4H-carborundum (space group P6_3mc), biaxially strained by +2.4% in the (0001) plane | PET-OMat-S (machine-learned potential) | strain energy: 20.45 meV per atom | average in-plane stress (tensile positive): 12.35 GPa
CuYTe2 (space group P3m1), biaxially strained by +1.2% in the (10-10) plane | DFT (PBEsol) | unit-cell parameter c: 6.862 Å | mass density: 6.169 g cm⁻³ | mean nearest-neighbor separation: 2.684 Å | min. Cu–1NN distance: 2.562 Å | first-shell Cu bond distance (max.): 2.605 Å | ε_⊥ (normal to the (10-10) plane): -0.989 %
ZnPbS2 (space group P3m1) | MACE-MPA-0 (machine-learned potential) (remark: doubtful: it includes the strain energy of another functional's geometry) | formation enthalpy: -0.52 eV atom⁻¹
Hf4ZrO10 (space group C2/m) | DFT (PBE) | volume: 10.9 A^3/atom
InGa2AlP4 (space group P-4m2), +4.5% uniaxial strain along [001] | GFN1-xTB (tight binding) | volume: 23.2 A^3/atom
BiSnSbTe4, two-dimensional (2D) nanosheet | PET-MAD-S 1.6 (machine-learned potential) (remark: without LO-TO splitting) | top zone-centre optical mode: 169 1/cm
LaYSc2O6 (space group I-42m) | MACE-MPA-0 (machine-learned potential) (remark: without LO-TO splitting) | top zone-centre optical mode: 746 1/cm
L12 AuFe3 | revPBE (remark: doubtful) | Fermi velocity averaged over the Fermi surface: 3.056 10⁵ m/s
Ga2SeS (space group P6_3mc), under biaxial strain of +1.5% in the (0001) plane, other dimensions fixed | r2SCAN meta-GGA | harmonic mean of the directional hole effective masses: 0.355 mₑ
KNaNb2O6 (NKN) (space group R3m) | DFT (PBE) | mass density: 4.371 g cm⁻³ | mean nearest-neighbor separation: 2.048 Å | length of lattice vector a: 5.681 Å | unit-cell parameter c: 14.02 Å | K-site bond length averaged over the 6 nearest neighbours: 2.801 Å [expt.: Na0.5K0.5NbO3 (alloy, Amm2): density = 4.46 g/cm³ (ceramic, hot pressed, 98.9% dense)]
PdSeS (space group Pca2_1) | DFT (PBE) (remark: doubtful: it includes the strain energy of another functional's geometry) | formation enthalpy: -0.25 eV atom⁻¹
AlGaIn2O6 (space group Cm), biaxially strained by -2% in the (001) plane | HSE06@PBE | computed band gap E_g: 3.37 eV
wurtzite germanium carbide | HSE06@PBE | computed direct gap E_g,dir: 3.965 eV
B2 MgLa (space group Pm-3m), biaxially strained by +1% in the (110) plane | DFT (PBE) | DOS within ~0.2 eV of E_F: 1.075 states/eV per atom | Fermi velocity averaged over the Fermi surface: 3.333 10⁵ m/s | strain energy: 1.457 meV per atom | average in-plane stress (tensile positive): 0.762 GPa
wurtzite aluminium arsenide (space group P6_3mc) | r2SCAN+D3(BJ) | static ε_r: 10.1 [expt.: AlAs (F-43m): static permittivity = 10.06 (300 K, derived from the measured refractive index)]
Au2Cu2InSn (space group I4mm), +1.12% shear strain between [110] and [001] | DFT (PBEsol) | DOS within ~0.2 eV of E_F: 0.296 states/eV per atom | strain energy: 0.230 meV per atom | τ_shear: 0.430 GPa
Fe2PBr (space group P4mm), alternating spin-up and spin-down (001) planes | DFT-LDA (remark: doubtful: it includes the strain energy of another functional's geometry) | relative energy vs. the run started from ferromagnetic order: 13.86 meV per Fe atom
CaScMn2O6 (space group Pmn21) | PBE+U | formation enthalpy: -2.73 eV atom⁻¹
NbW2TiO8 (space group Pmmm) | SCAN (remark: doubtful: it includes the strain energy of another functional's geometry) | formation enthalpy: -2.50 eV atom⁻¹
Mg2GeSnN4 (space group Pc), biaxially strained by +2% in the (001) plane | DFT (PBE) | length of lattice vector a: 5.493 Å | unit-cell edge length b: 6.960 Å | unit-cell parameter c: 5.664 Å | mass density: 4.539 g cm⁻³ | mean nearest-neighbor separation: 1.999 Å | min. N–1NN distance: 1.899 Å
PtMoSi (space group I4mm), at the lattice parameters of MoGeSi | DFT (PBEsol) | DOS within ~0.2 eV of E_F: 0.846 states/eV per atom | Fermi velocity averaged over the Fermi surface: 3.968 10⁵ m/s
VNbN2 (space group Pmm2) | DFT (PBE) | formation enthalpy: -1.08 eV atom⁻¹
Sn2ZrBaO7 (space group Imma) | HSE06@PBE | computed direct gap E_g,dir: 3.934 eV
SnInMg6 (space group P4/mmm) | DFT (PBE) | volume: 22.7 A^3/atom